First-principles data

| Crystal | Symmetry | Theory | Volume per atom [Å³ per atom] | lab value |
|---|---|---|---|---|
| Hf2SnC MAX phase | P63/mmc | revPBE+D3 | 16.9 | - |
| marcasite-type osmium diphosphide | - | r²SCAN+D3 | 14.6 | volume 14.64 Å³/atom (diffraction) |
| orthorhombic lanthanum gallium oxide | Pnma | r2SCAN | 11.9 | volume 11.78 Å³/atom (diffraction) |
| orthorhombic CoLuC₂ | Amm2 | PBE+D3 | 11.2 | - |